Simulation summary

At the LDA level, TlPbI3 [Pm-3m] shows a polycrystalline Poisson's ratio ν (Hill average) of 0.359.
At the PBEsol level, ScN [Fm-3m] (in the unit cell of NbN) shows a polycrystalline Poisson's ratio ν (Hill average) of 0.215, an aggregate compressional wave velocity VP of 10.70 km/s, a speed of sound (shear waves, polycrystal) of 6.443 km/s and a Debye temperature (elastic) of 969.1 K. When unstrained ScN (Fm-3m) is measured, the Debye temperature is 721 K.
At the r2SCAN level, AgNbO3 [Fd-3m] shows a polycrystalline Poisson's ratio ν (Hill average) of 0.304, an aggregate compressional wave velocity VP of 6.044 km/s, a speed of sound (shear waves, polycrystal) of 3.205 km/s and a Debye temperature (elastic) of 441.2 K.
According to r2SCAN, SnSi7 [P-43m] has a polycrystalline Poisson's ratio ν (Hill average) of 0.219, a Vickers hardness (empirical model) of 9.087 GPa, an aggregate compressional wave velocity VP of 7.448 km/s, a speed of sound (shear waves, polycrystal) of 4.466 km/s and a Debye temperature (elastic) of 527.5 K.
According to PBE, B1 RbF has a polycrystalline Poisson's ratio ν (Hill average) of 0.281, an aggregate compressional wave velocity VP of 3.391 km/s, a speed of sound (shear waves, polycrystal) of 1.871 km/s and a Debye temperature (elastic) of 216.3 K. In experiments on it, the Poisson's ratio is 0.303 (rock salt, single crystal, 300 K, Hill average from single-crystal constants, ultrasonic pulse), the longitudinal speed of sound is 3.42 km/s (rock salt, polycrystal), the transverse speed of sound is 1.828 km/s (rock salt, 295 K, Hill average of single-crystal constants, ultrasonic pulse) and the Debye temperature is 216 K (NaCl structure, 298 K, from Debye-Waller factors, X-ray/neutron diffraction or Mossbauer).
According to LDA, LiZnP [F-43m] has a polycrystalline Poisson's ratio ν (Hill average) of 0.193, an aggregate compressional wave velocity VP of 6.324 km/s, a speed of sound (shear waves, polycrystal) of 3.900 km/s and a Debye temperature (elastic) of 522.6 K.
According to PET-OMat-S (machine-learned potential), Ca3NbO4 [Pm-3m] has a polycrystalline Poisson's ratio ν (Hill average) of 0.203, an aggregate compressional wave velocity VP of 6.924 km/s, a speed of sound (shear waves, polycrystal) of 4.225 km/s and a Debye temperature (elastic) of 585.5 K.
According to PBE, MnFeCo6 [Fm-3m] has a polycrystalline Poisson's ratio ν (Hill average) of 0.265, an aggregate compressional wave velocity VP of 5.343 km/s, a speed of sound (shear waves, polycrystal) of 3.023 km/s and a Debye temperature (elastic) of 448.9 K.
At the LDA level, ZnO [F-43m] shows a polycrystalline Poisson's ratio ν (Hill average) of 0.379, an aggregate compressional wave velocity VP of 6.036 km/s, a speed of sound (shear waves, polycrystal) of 2.669 km/s and a Debye temperature (elastic) of 400.6 K. In the lab, ZnO (P63mc) shows a Poisson's ratio of 0.345 (isotropic average of measured elastic constants). In the lab, ZnO (ZnO structure, P63mc) shows a transverse speed of sound of 2.8 km/s (polycrystal). In the lab, ZnO (hexagonal, point group 6mm, P63mc) shows a longitudinal speed of sound of 6400 m/s (single crystal, extensional mode). In the lab, ZnO (wurtzite, P63mc) shows a Debye temperature of 419.1 K (298 K, from elastic constants, Hill average of single-crystal elastic constants, ultrasonic pulse).
According to PBEsol, CsCl-type CsI [Pm-3m] has a polycrystalline Poisson's ratio ν (Hill average) of 0.244, an aggregate compressional wave velocity VP of 2.225 km/s, a speed of sound (shear waves, polycrystal) of 1.294 km/s and a Debye temperature (elastic) of 119.5 K. In the lab, CsI (Pm-3m) shows a Poisson's ratio of 0.268 (CsCl structure, polycrystal, 298 K, Voigt-Reuss-Hill average of single-crystal constants, from single-crystal elastic constants), a longitudinal speed of sound of 2.225 km/s (CsCl type, 286 K, Hill average from single-crystal constants, ultrasonic pulse), a transverse speed of sound of 1.276 km/s (CsCl type, 286 K, Hill average from single-crystal constants, ultrasonic pulse) and a Debye temperature of 101 K (CsCl type, 298 K, diffraction, X-ray Debye-Waller factors).
According to PBEsol+D3, cubic perovskite RbCdCl3 (in the unit cell of CsCdCl3) has a polycrystalline Poisson's ratio ν (Hill average) of 0.296, an aggregate compressional wave velocity VP of 4.094 km/s, a speed of sound (shear waves, polycrystal) of 2.204 km/s and a Debye temperature (elastic) of 241.1 K.
According to PBE, Sn5C3 [P-43m] has a polycrystalline Poisson's ratio ν (Hill average) of 0.306, a Vickers hardness (empirical model) of 5.330 GPa, an aggregate compressional wave velocity VP of 4.488 km/s, a speed of sound (shear waves, polycrystal) of 2.374 km/s and a Debye temperature (elastic) of 287.0 K.
At the LDA level, Mg2C [Fm-3m] shows a polycrystalline Poisson's ratio ν (Hill average) of 0.164, an aggregate compressional wave velocity VP of 9.246 km/s, a speed of sound (shear waves, polycrystal) of 5.863 km/s and a Debye temperature (elastic) of 819.0 K.
At the PBEsol level, SnTiO3 [Pm-3m] (in the unit cell of SnZrO3) shows a polycrystalline Poisson's ratio ν (Hill average) of 0.242, an aggregate compressional wave velocity VP of 5.447 km/s, a speed of sound (shear waves, polycrystal) of 3.179 km/s and a Debye temperature (elastic) of 434.9 K.
At the PBE level, Cs2SnBr6 [Fm-3m] shows a polycrystalline Poisson's ratio ν (Hill average) of 0.278, an aggregate compressional wave velocity VP of 1.806 km/s, a speed of sound (shear waves, polycrystal) of 1.002 km/s and a Debye temperature (elastic) of 97.49 K.
According to r2SCAN, cubic RbCdF3 [Pm-3m] has a polycrystalline Poisson's ratio ν (Hill average) of 0.323, an aggregate compressional wave velocity VP of 4.532 km/s, a speed of sound (shear waves, polycrystal) of 2.318 km/s and a Debye temperature (elastic) of 299.4 K. In experiments on RbCdF3 (Pm-3m), the Poisson's ratio is 0.316 (perovskite (cubic), 298 K, Hill average from single-crystal constants, ultrasonic pulse), the longitudinal speed of sound is 4.387 km/s (perovskite (cubic), 298 K, Hill average from single-crystal constants, ultrasonic pulse), the transverse speed of sound is 2.274 km/s (perovskite (cubic), 298 K, Hill average from single-crystal constants, ultrasonic pulse) and the Debye temperature is 294.5 K (perovskite (cubic), 298 K, from elastic constants, from room-temperature elastic constants, Hill average).